Simulation summary

Formula & Space group & Case & Functional & Result & measured \\
\hline
CdZn9 & Amm2 & (001) biaxial strain, ε = +0.75% & r²SCAN & first-shell Zn bond distance (max.) 3.095 Å; (001) out-of-plane strain -0.814 % & - \\
GaInO3 & R-3 & - & PBEsol0 & calculated bandgap energy 4.03 eV & GaInO3 (β-Ga2O3 type, C2/m): band gap 3.3 eV (approximate) \\
Co3Ni5B4 & Amm2 & external pressure of 4 GPa & PBE & lattice parameter a 4.210 Å; b-axis lattice constant 6.998 Å; lattice parameter c 7.005 Å; density 8.262 g/cm³; average nearest-neighbor distance ⟨dNN⟩ 2.066 Å; smallest first-neighbour distance of nickel 2.104 Å & - \\
Y2Sc3AlN6 & P3m1 & (0001) biaxial strain, ε = +1% & LDA & lattice parameter a 3.227 Å; lattice parameter c 15.49 Å; density 5.038 g/cm³; average nearest-neighbor distance ⟨dNN⟩ 2.250 Å; smallest first-neighbour distance of nitrogen 2.157 Å; first-shell N bond distance (max.) 2.357 Å & - \\
rock-salt CdO & - & - & r2SCAN+D3(BJ) & atomic volume 12.9 A^3/atom & volume 12.95 Å³/atom (diffraction) \\
WMoN2 & P3m1 & - & PET-OMAD-S (machine-learned potential) & C44 62.15 GPa & - \\
WMo3Se5Te3 & P3m1 & external pressure of 4 GPa & rev-vdW-DF2 & lattice parameter a 3.340 Å; lattice parameter c 25.69 Å; density 8.355 g/cm³; average nearest-neighbor distance ⟨dNN⟩ 2.577 Å; smallest first-neighbour distance of molybdenum 2.529 Å; first-shell Mo bond distance (max.) 2.703 Å & - \\
MoSe2 & - & ultrathin sheet & PW91 & directionally averaged hole effective mass (harmonic mean) 0.616 mₑ & - \\